Computed values

## BaAg2Se2 (P-3m1, #164)
HSE results
computed bandgap energy: 1.57 eV

## ceria (CeO2), uniaxial ε_[001] = +1.5%, ε_⊥ = 0
r²SCAN results
computed bandgap energy: 2.10 eV
experiment: unstrained CeO2 (fluorite, Fm-3m): band gap 3.23 eV (diffuse reflectance)